Computed values

Li₂Mg₂Si₅O₁₃ [P1̄, No. 2] by Boltzmann equation in r2SCAN => r2SCAN BTE coherent share of κ_lat at room temperature 28.00 %, ratio of largest to smallest principal lattice thermal conductivity at room temperature from the phonon Boltzmann equation at the r²SCAN level 1.36, minimum principal component of κph(300 K) from the BTE at the r²SCAN level 2.50 W m⁻¹ K⁻¹, mean relative spectral width of the phonon modes at room temperature from Boltzmann transport theory at the r²SCAN level 2.40 %, orientationally averaged κ_lat at room temperature from r2SCAN 3.01 W m⁻¹ K⁻¹
Zn₂SiTe₄ [I4̄, No. 82], temperature: 300 by r2SCAN+rVV10 => phonon thermal conductivity along the c axis at room temperature from r2SCAN Boltzmann transport calculations 4.07 W m⁻¹ K⁻¹
Nb8Fe [I4/mmm] by r2SCAN => ΔHf 0.03 eV/atom
Y3AlS6 [Cmc21] by AMSET without the carriers' screening of phonons (r2SCAN's bands fitted to HSE06's, with spin-orbit coupling) => AMSET-calculated electron mobility μe at 900 K 3 cm²/(V s), AMSET-calculated power factor (PF) at 900 K, maximised over electron concentration 4.7 μW/(cm K²), AMSET-predicted Seebeck coefficient α at 900 K for 10¹⁹ cm⁻³ electron doping -485 μV K⁻¹, peak n-type ZT at 900 K with an assumed lattice thermal conductivity 0.36, second-best-axis μn at 900 K computed with AMSET 1 cm²/(V s), Fröhlich scattering rate for electrons in the pristine material at 900 K 534.1 per ps
AgMg₃Se₄ [Pm3̄m, No. 221] by r2SCAN+rVV10 => bulk modulus 72 GPa
Hf2Fe7 [C2/m] by r2SCAN, with independent particles => k_film(248 nm) 2.56, film n at 248 nm 1.82
Zn₂TiON₂ [Cmc2₁, No. 36] by r2SCAN (remark: without LO-TO splitting) => top zone-centre optical mode 801 cm-1
Ba2PdSn6 [P-3m1] by r2SCAN => mass density 6.91 g cm⁻³, E_compound − E_competing phases 51 meV/atom, cohesion energy 3.64 eV/atom, N(EF) 0.36 per eV per atom
Hf₂CuSi₄ [Cmcm, No. 63], (171) surface by r2SCAN => γ_surf 1.79 J/m^2
double perovskite Sr₂GdRuO₆ by Meep, on r2SCAN with the gap of HSE06 => ER of the wire-grid polarizer (WGP) at 365 nm 7.2 dB, wire-grid polarizer transmittance at 365 nm 80 %
Mg2Zn3TeS4 [I-4m2] by Boltzmann equation in r2SCAN => ratio of largest to smallest principal lattice thermal conductivity at room temperature from the phonon Boltzmann equation at the r²SCAN level 2.51, minimum principal component of κph(300 K) from the BTE at the r²SCAN level 3.54 W m⁻¹ K⁻¹, mean relative phonon linewidth at room temperature (r2SCAN) 1.6 %, orientation-averaged phonon thermal conductivity at room temperature from r²SCAN Boltzmann transport calculations 7.10 W m⁻¹ K⁻¹
Co4Zn [I4/m], (231) surface by r2SCAN => E_vac − EF 4.66 eV
Li2NiMnTi2O8 [C2/m] by r2SCAN+U => maximum local magnetic moment 2.63 Bohr magnetons, μ_0M_s 0.00 T, energy change from FM to the most stable non-FM ordering -22 meV per magnetic atom
Nb₃Mo₃SnSi [R3, No. 146] by r2SCAN => net magnetization 0.00 μB/atom
Y₂Co₃Al₉ [Cmcm, No. 63] by r2SCAN => volume 15.5 Å3/atom [experimental value: volume = 15.83 Å³/atom (diffraction)]
CuInSiS4 [I-4], temperature: 300, mass of: Cu, mass: 107.9 by Boltzmann equation in r2SCAN+rVV10, with Cu's mass set to 107.9 => average lattice thermal conductivity at room temperature (BTE, r2SCAN) with the atomic mass of one element changed 5.90 W m⁻¹ K⁻¹, r2SCAN Boltzmann-transport lattice thermal conductivity κl along the best-conducting direction at room temperature after mass substitution on one element 7.12 W m⁻¹ K⁻¹, smallest principal component of the lattice thermal conductivity tensor at room temperature from the Boltzmann transport equation with r²SCAN and a modified mass for one element 5.29 W m⁻¹ K⁻¹, κL,max/κL,min at room temperature (r²SCAN, BTE, mass of one element modified) 1.34, isotopically pure average lattice thermal conductivity at room temperature (r2SCAN, BTE, one element's mass changed) 5.96 W m⁻¹ K⁻¹, average phonon linewidth-to-frequency ratio at room temperature from the r2SCAN Boltzmann transport equation with the mass of one element modified 1.80 %
LaSnO [P4/nmm, No. 129], temperature: 300, mass of: O, mass: 128.0 by Boltzmann equation in r2SCAN, with O's mass set to 128 (remark: without scattering by electrons; metallic, and in good metals electrons carry most of the heat; the lattice part leaves out scattering by electrons, so may be too high) => average lattice thermal conductivity at room temperature (BTE, r2SCAN) with the atomic mass of one element changed 2.58 W m⁻¹ K⁻¹, r2SCAN Boltzmann-transport lattice thermal conductivity κl along the best-conducting direction at room temperature after mass substitution on one element 3.47 W m⁻¹ K⁻¹, smallest principal component of the lattice thermal conductivity tensor at room temperature from the Boltzmann transport equation with r²SCAN and a modified mass for one element 0.80 W m⁻¹ K⁻¹, κL,max/κL,min at room temperature (r²SCAN, BTE, mass of one element modified) 4.32, isotopically pure average lattice thermal conductivity at room temperature (r2SCAN, BTE, one element's mass changed) 2.59 W m⁻¹ K⁻¹, lattice thermal conductivity along the a axis at room temperature from the Boltzmann transport equation in r2SCAN with the atomic mass of one element changed 3.47 W m⁻¹ K⁻¹
Sr₄SiP₄ [P4̄3n, No. 218] by r2SCAN+rVV10 => lattice contribution to the thermal conductivity at room temperature, maximized over direction (Boltzmann equation, r2SCAN functional) 4.19 W m⁻¹ K⁻¹
Ta6CN [P-31c] by r2SCAN => volume 14.9 Å3/atom
Li₄HgBi₃ [P4/mmm, No. 123] by r2SCAN+rVV10 => shear modulus μ 13 GPa, Young's modulus 34 GPa
Zn₂Sn₂Sb₃P [C2, No. 5] by r2SCAN => mass density 5.47 g cm⁻³, E_compound − E_competing phases 22 meV/atom, cohesion energy 2.69 eV/atom
CaAs₂O₆ [P3̄1m, No. 162] by HSE06 => calculated smallest direct band-gap energy Eg,dir 6.16 eV, calculated band-gap energy (incl. SOC) 5.85 eV, mass density 4.60 g cm⁻³, E_compound − E_competing phases -69 meV/atom
ordered In₁.₅Ga₀.₅O₃ [R3, No. 146] by r2SCAN+rVV10 with independent particles and HSE06's gap, at long wavelengths => long-wavelength birefringence in the independent-particle approximation 0.047, n(0) (IPA) 2.00
LaRu₂Si₂ [I4/mmm, No. 139] by PBEsol => mass density 7.60 g cm⁻³, E_compound − E_competing phases -102 meV/atom, N(EF) 0.40 per eV per atom
Fe₅Ga₂Si [I4/mmm, No. 139], (114) surface by r2SCAN => γ_surf 1.51 J/m^2
AgGaTeSe [Cc, No. 9] by strained cells' stresses (r2SCAN+rVV10) => longitudinal elastic constant supplied to AMSET 77 GPa
Zr3Ti2Si3 [P63/mcm] by r2SCAN => maximum local magnetic moment 0.27 Bohr magnetons, μ_0M_s 0.00 T, magnitude of the spin polarization at the Fermi level 0.00 %, energy change from FM to the most stable non-FM ordering -5 meV per magnetic atom
Pb₂Bi₂Se₅ [P3̄m1, No. 164] by vdW-DF-cx => volume 28.5 Å3/atom
Pr₄SiTe₃ [I4/mmm, No. 139] by r2SCAN+rVV10 (remark: 4f moments left out) => net magnetization 0.00 μB/atom
Sc4SbTe3 [I4/mmm] by r2SCAN, with independent particles => k_film(365 nm) 1.44, film n at 365 nm 2.76
Y4Mg3Rh2 [P2/m] by r2SCAN => electrical resistivity of a square nanowire 8 nm wide at room temperature (r2SCAN, with any SOC correction) 51.6 μΩ-cm, electron transport relaxation time τtr at room temperature (Drude model, r2SCAN, incl. any SOC correction) 9.9 fs, phonon contribution to the electrical resistivity at 77 K (Ziman formula) 9.32 μΩ-cm, unscreened plasma frequency (r2SCAN, spin-orbit corrected where applicable) 3.14 eV, temperature coefficient of the phonon-limited resistivity at room temperature (r2SCAN, with any spin-orbit correction) 0.352 % per K, resistivity anisotropy ρ_max/ρ_min (r2SCAN, with any spin-orbit correction) 1.56
AgAsO4 [C2/c] by r2SCAN+rVV10 => volume 14.3 Å3/atom